* ZrTi3N4 (R-3m, #166), +1.6% biaxial strain in the (0001) plane: DFT (PBEsol) strain normal to the (0001) plane -1.216 %
* AlB2-type HfB2 (P6/mmm, #191): DFT (PBEsol) lattice constant a 3.126 Å, lattice constant c 3.450 Å, density 11.38 g/cm³, mean distance to the nearest neighbour 2.035 Å, shortest distance from B to its first shell of neighbours 1.805 Å, longest distance from B to its first shell of neighbours 1.805 Å; vs experiment: a = 3.142, c = 3.476 Å, density = 11.19 g/cm³ (hexagonal, theoretical density)
* In2AlN2As (P3m1): DFT (PBEsol) (remark: doubtful: the cell is unstable against strain in DFT) elastic constant C11 158.2 GPa, elastic constant C12 68.55 GPa, elastic constant C13 28.84 GPa, elastic constant C33 128.5 GPa, elastic constant C44 -50.75 GPa
* LaAuO2 (R-3m, #166), at 10 GPa: PBE0 calculated band gap 4.35 eV
* Hf2TiCrN4 (P2/m), +0.5% biaxial strain in the (100) plane: PET-OMat-S (machine-learned potential) energy relative to the unstrained cell 0.735 meV/atom, mean in-plane stress, positive in tension 2.218 GPa
* BaHF (F-43m, #216): DFT (PBE) volume 20.8 Å³/atom
* SnGeSi2O8 (C2/m, #12): GW (G0W0@PBE) calculated band gap 4.77 eV
* Sr2ZrRuO6 (I4/m), at 4.5 GPa: DFT (PBEsol) change in volume -2.439 %
* InGaAs2 (P3m1, #156): DFT (PBEsol) lowest optical phonon at the zone centre (negative if imaginary) 43.64 cm⁻¹
* FeCoNi (I4mm, #107): DFT (PBE) volume 11.4 Å³/atom
* PbHgSSe (P3m1): DFT (PBE) (remark: doubtful: the gap is so narrow that the bands may be inverted) mean electron effective mass 0.09 m_e
* Cu2Al3 (Immm, #71): DFT (PBEsol) lattice constant a 2.731 Å, lattice constant b 3.623 Å, lattice constant c 13.96 Å, density 4.999 g/cm³, mean distance to the nearest neighbour 2.631 Å, shortest distance from Al to its first shell of neighbours 2.623 Å
* Ni2FeMo (P4/mmm, #123): PW91 density of states within about 0.2 eV of the Fermi level 0.800 states/eV per atom, mean Fermi velocity 3.381 10⁵ m/s, spin polarisation near the Fermi level -27.21 %, largest spin moment on one atom 2.671 μB
* Ge2Sb2Se2Te3 (Cm, #8), +0.5% uniaxial strain along [100]: DFT (PBEsol) volume 28.5 Å³/atom
* Co2Ni2Cu4Al7 (P3m1, #156): DFT (PBE) lattice constant a 4.051 Å, lattice constant c 15.00 Å, density 5.284 g/cm³, mean distance to the nearest neighbour 2.439 Å, shortest distance from Al to its first shell of neighbours 2.392 Å, longest distance from Al to its first shell of neighbours 2.973 Å
* Nb2RuCu (P4mm): PET-OMat-S (machine-learned potential) formation energy -0.02 eV/atom
* GeSi2 (Cm, #8), +1.5% biaxial strain in the (001) plane: HSE06@PBE calculated band gap 0.79 eV
* OsPAs (Pmn21), at 4 GPa: HSEsol calculated smallest direct gap 1.728 eV
* HfTiSi4 (Amm2, #38): DFT (PBEsol) lattice constant a 3.598 Å, lattice constant b 3.585 Å, lattice constant c 13.88 Å, density 6.283 g/cm³, mean distance to the nearest neighbour 2.521 Å, shortest distance from Ti to its first shell of neighbours 2.593 Å
* La5Pb3 (P6_3/mcm, #193): PET-MAD-S 1.6 (machine-learned potential) volume 35.2 Å³/atom
* zinc-blende CuBr: r2SCAN meta-GGA bulk modulus 51 GPa; vs experiment: bulk modulus = 36.6 GPa (powder, high-pressure neutron diffraction)
* Ti2Nb3ZrN6 (P3m1, #156): DFT (PBEsol) density 7.401 g/cm³, mean distance to the nearest neighbour 2.157 Å, lattice constant a 3.065 Å, lattice constant c 15.16 Å, mean distance from the Zr site to its 6 nearest neighbours 2.232 Å
* InGaP2 (P3m1): DFT (PBEsol) formation energy -0.27 eV/atom
* YAl3In2N6 (P3m1, #156): PET-MAD-S 1.6 (machine-learned potential) shear modulus (Hill average) 124.9 GPa, Young's modulus (Hill average) 313.0 GPa, elastic constant C11 396.8 GPa, elastic constant C12 152.4 GPa, elastic constant C13 80.80 GPa, elastic constant C33 476.5 GPa
* Hg3SSe2 (P-3m1, #164): r2SCAN meta-GGA (remark: doubtful) formation energy -0.08 eV/atom
* Nb6CN5 (P2/m, #10): revPBE density of states within about 0.4 eV of the Fermi level 0.450 states/eV per atom
* B2 MnNi (Pm-3m, #221): DFT (PBEsol) net magnetic moment 2.16 μB/atom
* TiO2(B) (C2/m), at 4 GPa: GFN1-xTB (tight binding) calculated smallest direct gap 2.128 eV; vs experiment: TiO2 (anatase, I41/amd) at ambient pressure: smallest direct gap = 3.98 eV (experiment quoted from earlier work)
* Ba2GaTaO6 (P4/mmm, #123), +2.4% biaxial strain in the (100) plane: r2SCAN meta-GGA volume 13.7 Å³/atom
* CrVF6Cl2 (Fm-3m, #225): DFT (PBE) density 3.703 g/cm³, mean distance to the nearest neighbour 2.132 Å, lattice constant a 8.022 Å, mean distance from the Cr site to its 6 nearest neighbours 2.072 Å
* MoW2N3 (I4/mmm, #139): DFT (PBE) volume 10.4 Å³/atom
* Li5Cl4Br (R-3m, #166): PBE0 calculated smallest direct gap 7.241 eV